{"compound": "WTiSi₄", "space_group": "F222", "system": "neutral silicon vacancy defect (v_Si) (next to 5 Si, 3 Ti and 2 W), supercell size: 36 atoms, reference: pure elements", "method": "GGA-PBEsol", "remark": "doubtful: it includes the strain energy of another functional's geometry", "E_form [eV]": 1.8}
{"compound": "diamond cubic Si", "space_group": "Fd-3m", "system": "B substituting for Si, 1 in 32", "method": "GGA-PBE", "lattice parameter a [Å]": 5.415, "average distance from the impurity site to the 4 nearest atoms [Å]": 2.073, "change in cell volume per atom [%]": -2.933}
{"compound": "ordered Ta₀.₅Nb₀.₅As₀.₅P₀.₅", "space_group": "Imm2", "system": "(010) surface, 5.2 Å thick layer", "method": "PW91", "remark": "doubtful: it includes the strain energy of another functional's geometry", "surface energy per unit area [J/m2]": 2.5}
{"compound": "α-quartz SiO₂", "space_group": "P3₂21", "method": "GW (G₀W₀@PBEsol)", "calculated band gap E_g [eV]": 8.8, "experiment": "band gap = 8.9 eV (α-quartz)"}
{"compound": "SnBi₂NiO₆", "space_group": "R3", "method": "GGA-PBEsol", "lattice parameter a [Å]": 5.673, "cell parameter along the c axis [Å]": 13.95}
{"compound": "ordered Sn₀.₁₂₅Ge₀.₂₅Si₀.₆₂₅", "space_group": "Cm", "method": "SCAN", "directionally averaged hole effective mass (harmonic mean) [m₀]": 0.166}
{"compound": "C15 Ir₂Y", "space_group": "Fd-3m", "system": "hafnium on the yttrium site (Hf_Y), substitution level 1/8", "method": "PET-MAD-S 1.6 (machine-learned potential)", "substitution energy [eV]": 0.5}
{"compound": "PdPtFe₂", "space_group": "Pmmm", "system": "(110) surface, 4.3 Å thick layer", "method": "DFT-LDA", "magnetic moment per atom [Bohr magnetons per atom]": 1.7}
{"compound": "SnMo₃", "system": "slab cut parallel to the (0001) plane, thickness ≈ 9 Å, Si substituted for the outermost Sn", "method": "GGA-PBEsol", "work function Φ [eV]": 4.8}
{"compound": "ScTaB2", "space_group": "Pmn21", "system": "(100) surface, 4.7 Å film", "method": "PET-OMAD-S (machine-learned potential)", "surface energy per unit area [J/m2]": 2.9}
{"compound": "ordered Ge₀.₈₇₅Si₀.₁₂₅", "space_group": "R3", "system": "arsenic on the silicon site (As_Si), substitution level 1/4", "method": "GGA-PBE", "remark": "doubtful: it includes the strain energy of another functional's geometry", "substitution energy [eV]": -0.1}
{"compound": "ordered CdS₀.₅Te₀.₂₅Se₀.₂₅", "space_group": "Pm", "method": "WC", "heat of formation [eV per atom]": -0.5}
{"compound": "ordered Sn₀.₁₂₅Si₀.₈₇₅", "space_group": "P-43m", "system": "neutral silicon vacancy defect (v_Si) (next to 4 Si), supercell of 32 atoms, under tin-rich conditions", "method": "rSCAN", "remark": "doubtful: it includes the strain energy of another functional's geometry", "E_form [eV]": 3.1}
{"compound": "ordered Ga₀.₈Al₀.₂Sb", "space_group": "R3m", "system": "(11-20) surface, 4.3 Å thick layer", "method": "GGA-PBEsol", "ionization potential [eV]": 4.9}
{"compound": "ordered AlP₀.₅As₀.₂₅Sb₀.₂₅", "space_group": "R3m", "system": "(11-20) surface, 6.1 Å thick layer", "method": "HSE06 hybrid DFT", "remark": "doubtful: the step to a band edge, which was taken from another method's bands, may not hold here", "calculated band gap E_g [eV]": 0.7}
{"compound": "Zn₃CdMg₂O₆", "space_group": "P3m1", "system": "fluorine on the oxygen site (F_O) (site 3 of 6), substitution level 1/18", "method": "PBE+D3(BJ)", "remark": "doubtful: it includes the strain energy of another functional's geometry", "substitution energy [eV]": -0.2}
{"compound": "HfWO₄", "space_group": "Pmmm", "method": "PET-MAD-S 1.6 (machine-learned potential)", "shear modulus (VRH average) [GPa]": 86.29, "Young's modulus (Voigt–Reuss–Hill average) [GPa]": 232.0, "largest normal-mode wavenumber at the simulation cell's Brillouin-zone center [1/cm]": 786.9, "Poisson's ratio ν_H in the Hill approximation": 0.344, "longitudinal wave velocity of the polycrystalline aggregate [km/s]": 6.053, "S-wave velocity of the polycrystalline material [km/s]": 2.951}
{"compound": "NiFe₂Co₃P₄", "space_group": "Pmm2", "method": "DFT-LDA", "magnetic moment per atom [Bohr magnetons per atom]": 0.2}
{"compound": "MoNbAs₂", "space_group": "P-3m1", "system": "neutral arsenic antisite on the niobium site (As_Nb) (site 2 of 2), supercell size: 32 atoms, reference: pure elements", "method": "GGA-PBEsol", "E_form [eV]": 3.6}
{"compound": "Nb6SnPb", "space_group": "Pm-3", "method": "MACE-MPA-0 (machine-learned potential)", "shear modulus (VRH average) [GPa]": 64.68, "Young's modulus (Voigt–Reuss–Hill average) [GPa]": 167.3, "largest normal-mode wavenumber at the simulation cell's Brillouin-zone center [1/cm]": 142.9, "energy of mixing ΔE_mix (reference states: Nb₃Sn and Nb₃Pb, both in space group Pm-3n) [meV per atom]": -3.740, "Poisson's ratio ν_H in the Hill approximation": 0.294, "longitudinal wave velocity of the polycrystalline aggregate [km/s]": 4.810}
{"compound": "MoW₂Si₆", "space_group": "C222", "system": "(001) surface, 6.6 Å thick layer", "method": "PET-OMAD-S+D3(BJ) (machine-learned potential)", "surface energy per unit area [J/m2]": 2.9}
{"compound": "BN", "space_group": "P-6m2", "system": "2D sheet, 3-layer", "method": "HSE06 hybrid DFT", "calculated band gap E_g [eV]": 5.7, "experiment": "BN (P-6m2): optical gap = 5.83 eV (film, 1 layer, UV-vis absorption)"}
{"compound": "ordered GaTe₀.₅Se₀.₅", "space_group": "Cm", "system": "2D sheet, layer count 1", "method": "GLLB-SC", "calculated band gap E_g [eV]": 2.4, "experiment": "GaTe0.5Se0.5 (alloy, monoclinic, C2/m): band gap = 1.8 eV (nanostructure, photoluminescence)"}
{"compound": "ordered Mg₀.₅Cd₀.₅In₂O₄", "space_group": "F-43m", "method": "GGA-PBEsol", "heat of formation [eV per atom]": -1.7}